First-principles data

r²SCAN run on LiBe3AlS5 (P1) finished: theoretical lowest direct bandgap = 4.03 eV
r2SCAN, of the electrons alone, at long wavelengths run on NaBaP (P-62m) finished: RI = 2.700, birefringence magnitude = 0.017
HSE06 run on (NO2)BrF4 (C2/m) finished: theoretical bandgap energy = 3.50 eV
r²SCAN run on LaPtCd (P-62m) finished: magnetization M = 0.00 μB/atom
HSE06 run on CaAg2O4 (I41/a) finished: theoretical lowest direct bandgap = 2.70 eV, theoretical density = 5.97 g/cc, formation energy ΔEcp relative to the most competing phases = 64 meV atom⁻¹
r²SCAN run on CaYRu4Si4 (P4/mmm) finished: Allen-Dynes logarithmic average frequency ωln calculated with the r2SCAN functional = 21.8 meV, r2SCAN product λ⟨ω²⟩ of EPC constant and mean square phonon frequency = 255 meV²
r²SCAN run on LiAlSnS4 (I-4) finished: theoretical lowest direct bandgap = 3.06 eV
the Bethe-Salpeter equation (on r2SCAN's bands) run on SrO (P63/mmc) finished: S1 exciton binding energy (BSE) = 0.462 eV, splitting between the lowest singlet and the lowest bright exciton = 0.000 meV, first bright exciton's total oscillator strength = 0.45 per nm³, oscillator strength of the first bright exciton along its strongest polarization direction = 1.4 per nm³, singlet–triplet energy gap ΔEST = 29.8 meV
r²SCAN run on Ra2MgF6 (I4/mmm) finished: formation energy per atom = -4.01 eV/atom
r2SCAN+rVV10 (on a learned potential's structures, which DFT didn't relax again where its forces were small, with any size correction from that potential's own relaxations) run on PdIn (P6/mmm), ion: Pd, by: vacancy, directions: 1 finished: migration energy for vacancy-mediated Pd diffusion along the most favorable pathway = 1.27 eV
r2SCAN+rVV10 run on KSnBiAs2 (R3m) finished: theoretical density = 5.81 g/cc, crystal binding energy relative to isolated atoms = 2.95 eV/atom
phonons alone in r2SCAN, at 300 K run on Pd5TlSe (P4/mmm) finished: electronic mean free path ℓ at room temperature calculated with r²SCAN = 8.1 nm
r²SCAN run on BaRhInSn2 (I4mm) finished: hyperbolic bandwidth = 0.00 eV, chroma C* = 12, lightness index L* = 72, color coordinate a* = 11, b* = 0.00, smallest principal plasma frequency ħω_p = 3.97 eV
a calculation of effective masses (r2SCAN on HSE06's structure, without spin-orbit coupling) run on LiGe2N3 (Cmc21) finished: mh* along the lightest direction = 1.19 mₑ, hole effective mass in the heaviest direction = 5.55 mₑ, energy separation to the next band at the valence band maximum = 0.06 eV, min[E_CB2(k) − E_CB1(k)] for k near the CBM (r2SCAN) = 1.84 eV, closest approach in energy of the top valence band to the next lower band around the VBM = 0.00 eV
r2SCAN+rVV10 run on K2CdSn (Cmcm) finished: formation energy per atom = -0.28 eV/atom
r2SCAN+rVV10 run on SrSnO3 (R-3) finished: cell volume per atom = 14.6 Å³/atom; vs observed: SrSnO3 (Pnma): volume = 13.07 Å³/atom (diffraction)